Computed values

PBE run on CuV2O6 (P-1), -1.5% biaxial strain in the (010) plane finished: max. atomic spin moment ms = 0.677 Bohr magnetons; vs observed: unstrained CuV2O6 (triclinic, P-1): ordered moment = 0.7 μB (for Cu, 0 K, powder neutron diffraction with NMR extrapolation)
PBE run on CdMn2ZnTe4 (Cm), +1% biaxial strain in the (001) plane finished: max. atomic spin moment ms = 4.806 Bohr magnetons
LDA run on CdCl2-type NiCl2 (R-3m) finished: max. atomic spin moment ms = 1.345 Bohr magnetons; vs observed: ordered moment = 2.11 μB (CdCl2 type, for Ni)
r2SCAN0 run on Ta2VO6 (P42/mnm), spins ferromagnetic finished: max. atomic spin moment ms = 2.512 Bohr magnetons